Simulation summary

scheelite-type VYO4 (I4_1/a) was studied in GGA-PBEsol, where its ρ equals 4.850 g/cm^3, its average nearest-neighbor distance equals 1.828 Å, its a equals 5.009 Å, its lattice constant c equals 11.13 Å and its average nearest-neighbor distance at the 8-coordinate Y site equals 2.350 Å. As measured, it has a = 5.032, c = 11.233 Å (powder, synchrotron X-ray diffraction). As measured, VYO4 (I41/amd) has a density of 4.22 g/cm³ (298 K). Within GGA-PBE, Pb2BiTaO6 (I4/m) is found to have a V/N of 15 Å^3/atom. Within PBE+D3(BJ), Se2S (C2) (-3% biaxial strain in the (001) plane, other dimensions held) (remark: doubtful) is found to have a static dielectric constant of 20. Within PET-OMAD-S (machine-learned potential), CuAuSb (Pmm2) ((001) plane strained biaxially by -1.5%, remaining dimensions unchanged) is found to have an energy relative to the unstrained structure of 5.300 meV atom⁻¹ and a ⟨σ∥⟩ (tension positive) of -3.264 GPa. Ag2I3 (R-3c) was studied in LAK (remark: doubtful: it includes the strain energy of another functional's geometry), where its formation energy equals -0.4 eV per atom. Within GGA-PBE, Sn2Ni2CuAg3 (Pm) (+2.25% shear deformation between [100] and [010]) is found to have an electronic DOS in a window of about ±0.2 eV centered on the Fermi energy of 0.439 states/eV per atom. Within r²SCAN, La3ScO6 (P3m1) (remark: doubtful: it includes the strain energy of another functional's geometry) is found to have a formation energy of -3.7 eV per atom. Within GGA-PBEsol, ordered PdGe0.5Si0.5 (Pmc2_1) (+1% axial strain in the [001] direction) is found to have an energy relative to the unstrained structure of 0.760 meV atom⁻¹ and a uniaxial stress (tension positive) of 1.177 GPa.